Computed values

NaSrTiBiO<sub>6</sub> (space group F-43m, #216) by HSE => unit cell dimension a 7.985 Å, D<sub>calc</sub> 6.046 g/cm^3, mean nearest-neighbor separation 2.128 Å
MnPtCu<sub>2</sub> (space group P4/mmm, #123), at 10 GPa by vdW-DF => magnetic moment 1.1 μ_B/atom
IrCoNi2Al4 (space group Fmmm) by PET-OMat-S (machine-learned potential) => V/N 12 Å3/atom
Zr<sub>3</sub>Co<sub>2</sub>Ga<sub>3</sub> (space group P-62m, #189), +4.5% shear strain between [1-100] and [0001] by CHGNet 0.3.0 (machine-learned potential) => strain energy per atom 1.729 meV/atom, shear stress σ<sub>s</sub> 0.745 GPa
BeCdSnO<sub>4</sub> (space group P-42c, #112) by PBE0 => calculated VBM–CBM gap 3.4 eV
NbPd5Si (space group P4/mmm) by PET-OMat-S (machine-learned potential) => VRH shear modulus G 57.70 GPa, VRH Young's modulus 155.8 GPa, c<sub>11</sub> 224.0 GPa, c<sub>12</sub> 149.5 GPa, c<sub>13</sub> 140.9 GPa, c<sub>33</sub> 244.7 GPa
CuHg<sub>2</sub>AlTe<sub>4</sub> (space group Pmn2<sub>1</sub>, #31), -2% uniaxial strain along [100] by HSE => calculated minimum vertical band gap 0.900 eV, 50th-percentile optical transition energy 4.201 eV
ZrIr6Al (space group P4/mmm) by MACE-MPA-0 (machine-learned potential) => bulk modulus B<sub>0</sub> 279 GPa
Sc<sub>4</sub>AsTe<sub>4</sub> (space group I4/m, #87) by MACE-MPA-0 (machine-learned potential) => V/N 27 Å3/atom
InNiSb (space group F-43m, #216) by SevenNet-0 (machine-learned potential) => lowest optical phonon frequency at Γ (imaginary shown as negative) 107.3 1/cm
manganese metal (space group Im-3m, #229), at 10 GPa by DFT-LDA => V/N 10 Å3/atom; vs expt.: Mn (I-43m) at ambient pressure: volume = 12.20 Å³/atom (diffraction)
ZrGeSi2O8 (space group P3) by optB88-vdW => hole effective mass (harmonic mean over directions) 2.479 m_e